C18H12CuN6S4 (P-1): calculated and measured properties

Volume
- calculated, r2SCAN+rVV10: 12.33 Å³/atom
- lab: 12.68 Å³/atom (100 K, diffraction)